Simulation summary

1. AlB3N4 (space group P-4m2), biaxial ε∥ = -1.5%, (110) plane: PBE0@PBE calculated band-gap energy 5.28 eV
2. ZrSiO4 (space group Fmmm): HSE06@PBE calculated band-gap energy 5.91 eV; vs expt.: ZrSiO4 (phase not stated): band gap 6.5 eV
3. Na2HCl (space group R-3m), biaxial ε∥ = -2.4%, (0001) plane: r2SCAN calculated band-gap energy 4.72 eV
4. cubic SrZrO3 (space group Pm-3m): GW (G0W0@LDA) calculated band-gap energy 5.25 eV
5. Ti2CaBaO6 (space group P4/mmm): PBE calculated band-gap energy 1.82 eV
6. TaTiN (space group Cmmm), shear strain of +5.4% between the [100] and [001] directions: PBEsol calculated band-gap energy 0.00 eV
7. MoCrO6, 2D sheet, in-plane εxx = εyy = -0.5%: HSE06 calculated band-gap energy 2.45 eV
8. HfSSe (space group P3m1), uniaxial strain ∥ [1-100]: +1.5%, transverse dimensions constant: GW (G0W0@PBE) calculated band-gap energy 1.33 eV
9. Fe6ZrGe6 (space group P6/mmm), shear strain of +3% between the [1-100] and [11-20] directions: PBE calculated band-gap energy 0.00 eV
10. Mg7CdO8 (space group P2/m), on the lattice of Mg7ZnO8: r²SCAN+rVV10 calculated band-gap energy 3.92 eV
11. defect chalcopyrite CdIn2Te4 (space group I-4): PBEsol calculated band-gap energy 0.80 eV; vs expt.: band gap 1.15 eV (293 K, indirect, unpolarized, optical absorption)
12. CoRh (space group P-6m2), biaxial ε∥ = +2.4%, (10-10) plane: PBEsol calculated band-gap energy 0.00 eV
13. Al3As2Sb (space group P3m1), -0.75% [0001] uniaxial strain: PW91 calculated band-gap energy 0.71 eV
14. Al5CuMoW (space group P4/mmm), biaxial ε∥ = +0.8%, (001) plane: PW91 calculated band-gap energy 0.00 eV
15. tetragonal BaO2 (space group I4/mmm): rSCAN calculated band-gap energy 2.66 eV
16. rutile ZnF2 (space group P42/mnm), +2.25% shear strain between [001] and [100]: GW (G0W0@PBE) calculated band-gap energy 6.86 eV; vs expt.: unstrained ZnF2 (P42/mnm): band gap 7.0 eV
17. KI (space group Fm-3m): GW (G0W0@LDA) calculated band-gap energy 5.96 eV; vs expt.: optical gap 5.8 eV (lowest absorption peak)
18. Sb2S3, 2D sheet: HSE06@PBE calculated band-gap energy 1.22 eV
19. Ta6C5 (space group C2/m), fixed W6C5 cell: r2SCAN calculated band-gap energy 0.00 eV
20. MoWSe2Te2 (space group P3m1): HSE06 calculated band-gap energy 0.83 eV
21. SnSiNSb (space group P3m1), at 6 GPa: LDA calculated band-gap energy 0.00 eV
22. ZnMgO2 (space group R-3m): GW (G0W0@PBE) calculated band-gap energy 4.19 eV; vs expt.: ZnMgO2 (alloy, P63mc): band gap 4.5 eV (film)
23. Bi2In2Ag (space group I4mm), fixed CuIn2Bi2 cell: LDA calculated band-gap energy 0.00 eV
24. Zn5MgS6 (space group Cm), uniaxial strain ∥ [001]: +3%, transverse dimensions constant: GLLB-SC calculated band-gap energy 3.54 eV